| crystal | symmetry | case | functional | remark | result | expt. |
|---|---|---|---|---|---|---|
| Zr$_2$LaNaO$_6$ | Pmma | +2.4% biaxial strain in the (010) plane | DFT-PBE | - | energy relative to the unstrained cell 14.05 meV/atom; mean in-plane stress, positive in tension 6.687 GPa | - |
| manganese nickel nitride | P4/mmm | +1% uniaxial strain along [110] | rev-vdW-DF2 | - | density of states within about 0.2 eV of the Fermi level 0.901 states/eV per atom; spin polarisation near the Fermi level 53.64 %; largest spin moment on one atom 3.191 μB | - |
| MnK$_4$Si$_2$O$_7$ | P$\bar{1}$ | - | DFT-r2SCAN | - | largest spin moment on one atom 4.460 μB | - |
| half-Heusler FeTaSb | - | - | DFT (LDA) | - | lowest optical phonon at the zone centre (negative if imaginary) 187.9 cm⁻¹ | - |
| tantalum(V) oxide | Cmmm | +2% uniaxial strain along [010] | PET-OMAD-S (machine-learned potential) | - | volume 14 Å³ per atom | unstrained Ta2O5 (Pmmm): volume = 12.73 Å³/atom (diffraction) |
| Cu$_3$CSe | Pmmm | - | SevenNet-l3i5 (machine-learned potential) | - | volume 14 Å³ per atom | - |
| Sn$_2$PdAu | P3m1 | - | PET-OMat-S (machine-learned potential) | without LO-TO splitting | top optical phonon 191 cm⁻¹ | - |
| InPd | Pm$\bar{3}$m | -1.5% uniaxial strain along [001] | DFT-PBEsol | - | lowest optical phonon at the zone centre (negative if imaginary) 143.5 cm⁻¹ | - |
| CsCl-type AgLi | Pm$\bar{3}$m | - | PET-MAD-S 1.6 (machine-learned potential) | - | bulk modulus 42 GPa | - |
| ordered Ge$_{0.5}$Si$_{2.5}$N$_4$ | Pm | +1% biaxial strain in the (001) plane | GFN1-xTB (tight binding) | - | energy relative to the unstrained cell 2.288 meV/atom; mean in-plane stress, positive in tension 3.145 GPa | - |
| ordered Hf$_{0.25}$Zr$_{0.25}$Ti$_{0.5}$N | Pmmm | - | SevenNet-l3i5 (machine-learned potential) | without LO-TO splitting | top optical phonon 573 cm⁻¹ | - |
| CoNiB2 | Pmn21 | - | DFT-PBEsol | - | energy of formation -0.4 eV per atom | - |